Sr28In11 (Imm2): theory against experiment

Volume: calculated: r²SCAN 41.35 Å³/atom | expt.: 41.14 Å³/atom (diffraction)